Simulation summary

Li₇Hg [No. 200] / DFT (PBEsol) / volume 18.3 Å³ per atom
Ba4ZrTi3O12 [R3m] / r2SCAN+rVV10 / volume 13.2 Å³ per atom
zinc monoxide (ZnO) / DFT (PBEsol) / volume 11.8 Å³ per atom; vs measured: volume = 11.90 Å³/atom (293 K, diffraction)
SrNi₄Si [No. 187] / DFT (r2SCAN) / volume 14.3 Å³ per atom
sodium lithium sulfate (NaLiSO₄) [No. 19] / DFT (r2SCAN) / volume 11.9 Å³ per atom; vs measured: NaLiSO4 (P31c): volume = 11.83 Å³/atom (296 K, diffraction)
KCaIrH₆ [No. 216] / vdW-DF3-opt2 / volume 11.5 Å³ per atom
LiAu2 [Immm] / DFT (r2SCAN) / volume 16.2 Å³ per atom
defect chalcopyrite zinc indium telluride / DFT (PBEsol) / volume 32.7 Å³ per atom
α-manganese monotelluride [No. 194] / hybrid DFT (HSE06) / volume 25.0 Å³ per atom; vs measured: volume = 25.08 Å³/atom (diffraction)
ZrTaNi₆ [No. 187] / DFT (r2SCAN) / volume 12.4 Å³ per atom
Ca7Mg5Te4O24 [R3] / DFT (r2SCAN) / volume 11.6 Å³ per atom
Li₂AgF₃ [No. 164] / DFT (r2SCAN) / volume 9.9 Å³ per atom
LuBi₂O₄I [No. 123] / DFT (r2SCAN) / volume 18.3 Å³ per atom; vs measured: volume = 17.89 Å³/atom (diffraction)
KGa2I3Br4 [P-1] / r2SCAN+rVV10 / volume 36.2 Å³ per atom
RbBrF4 [I4/mcm] / r2SCAN+rVV10 / volume 18.9 Å³ per atom
BaIrIn₅ [No. 123] / DFT (r2SCAN) / volume 25.9 Å³ per atom
BaAuGe [Fmm2] / DFT (r2SCAN) / volume 28.2 Å³ per atom
RbTlTi₂O₅ [No. 8] / DFT (r2SCAN) / volume 16.4 Å³ per atom
LiPo [No. 225] / r2SCAN+rVV10 / volume 24.9 Å³ per atom
InSnSeBr [Pmn21] / vdW-DF3-opt2 / volume 29.1 Å³ per atom
TlTh₂Te₆ [No. 71] / r2SCAN+rVV10 / volume 34.9 Å³ per atom
Sc₃BeC₄ [No. 71] / DFT (PBEsol) / volume 10.7 Å³ per atom
Sb₂Te₂S [No. 166] / rev-vdW-DF2 / volume 29.8 Å³ per atom
Lu2IrPd [Amm2] / DFT (r2SCAN) / volume 20.3 Å³ per atom